Computed values

GGA-PBEsol predicts that an isolated sheet of indium(II) sulfide (uniaxial strain of +4.5% parallel to the shortest primitive vector, no Poisson relaxation) (remark: without LO-TO splitting) has an ω_max(Γ) of 277 cm⁻¹.

GGA-PBEsol gives B2 NiTi (remark: without LO-TO splitting) an ω_max(Γ) of 212 cm⁻¹.

PET-OMAD-S (machine-learned potential) gives GaAlSb₂ [P3m1, No. 156] (-0.5% equibiaxial strain in (101̄0)) (remark: without LO-TO splitting) an ω_max(Γ) of 328 cm⁻¹.

GGA-PBE gives MgCu2-type ScAl₂ (pressure: 5 GPa) (remark: without LO-TO splitting) an ω_max(Γ) of 508 cm⁻¹.

GGA-PBE gives hexagonal caesium magnesium chloride [P6₃/mmc, No. 194] (-4.5% equibiaxial strain in (0001)) (remark: without LO-TO splitting) an ω_max(Γ) of 367 cm⁻¹.

GGA-PBEsol predicts that wurtzite indium monophosphide [P6₃mc, No. 186] (-2% equibiaxial strain in (0001)) (remark: without LO-TO splitting) has an ω_max(Γ) of 338 cm⁻¹. Measurements on unstrained InP (zinc blende (B3), F-43m) find a highest zone-centre phonon of 306.9 cm⁻¹ (confocal micro-Raman).

PET-OMat-S (machine-learned potential) predicts that IrNi3Si4 [Cc] (remark: without LO-TO splitting) has an ω_max(Γ) of 448 cm⁻¹.

revPBE+D4 predicts that MgS₂ [P6₃/mmc, No. 194] (remark: without LO-TO splitting) has an ω_max(Γ) of 521 cm⁻¹.

GGA-PBEsol gives CsBa₂AsBr₂ [P6̄m2, No. 187] (remark: without LO-TO splitting) an ω_max(Γ) of 158 cm⁻¹.

GGA-PBE gives MgCdZn2S4 [P3m1] (remark: without LO-TO splitting) an ω_max(Γ) of 367 cm⁻¹.

GGA-PBEsol predicts that NaTl-type LiZn (remark: without LO-TO splitting) has an ω_max(Γ) of 419 cm⁻¹.

r²SCAN gives B2 WMo [Pm-3m] (remark: without LO-TO splitting) an ω_max(Γ) of 184 cm⁻¹.

PBE+D3(BJ) predicts that MgZn2HgSe4 [Pmm2] (+1% biaxial strain in the (001) plane) (remark: without LO-TO splitting) has an ω_max(Γ) of 323 cm⁻¹.

GGA-PBE gives tetragonal strontium hafnium oxide [I4/mcm, No. 140] ([100] axis strained by +2.25%, remaining dimensions unchanged) (remark: without LO-TO splitting) an ω_max(Γ) of 787 cm⁻¹.

GGA-PBE gives HfSiC₂ [R3m, No. 160] (under uniaxial strain of +1% in the [11̄00] direction) (remark: without LO-TO splitting) an ω_max(Γ) of 763 cm⁻¹.

GGA-PBE predicts that Sc2InN3 [I4/mmm] (-1.5% uniaxial strain along [001]) (remark: without LO-TO splitting) has an ω_max(Γ) of 578 cm⁻¹.

PET-OMAD-S (machine-learned potential) predicts that CuPt-ordered InGaP2 [R3m] (-1% biaxial strain in the (0001) plane) (remark: without LO-TO splitting) has an ω_max(Γ) of 349 cm⁻¹. Experiment gives unstrained InGaP2 (alloy, F-43m) a highest zone-centre phonon of 372 cm⁻¹ (infrared transmission).

PET-MAD-S 1.6 (machine-learned potential) predicts that Si₂GeSn [P4̄m2, No. 115] (+1% equibiaxial strain in (110)) (remark: without LO-TO splitting) has an ω_max(Γ) of 375 cm⁻¹.

EAM (force field) predicts that L11 NiCu (pressure: 4.5 GPa) (remark: without LO-TO splitting) has an ω_max(Γ) of 302 cm⁻¹.

GGA-PBEsol predicts that fluorite calcium difluoride (remark: doubtful; without LO-TO splitting) has an ω_max(Γ) of 319 cm⁻¹. As measured, it has a highest zone-centre phonon of 320 cm⁻¹ (fluorite, Raman spectroscopy).

GFN1-xTB (tight binding) predicts that 2H-tungsten(IV) selenide (remark: without LO-TO splitting) has an ω_max(Γ) of 311 cm⁻¹. When it is measured, the highest zone-centre phonon is 310 cm⁻¹ (resonant Raman scattering).

GGA-PBE predicts that Al₂AsSb [P4̄m2, No. 115] (under uniaxial strain of -1% in the [110] direction) (remark: without LO-TO splitting) has an ω_max(Γ) of 352 cm⁻¹.

PET-OMat-S (machine-learned potential) predicts that Co₃Au [Pm3̄m, No. 221] (remark: without LO-TO splitting) has an ω_max(Γ) of 224 cm⁻¹.

GGA-PBE predicts that TiSiC₂ [R3m, No. 160] (under uniaxial strain of -2% in the [0001] direction) (remark: without LO-TO splitting) has an ω_max(Γ) of 761 cm⁻¹.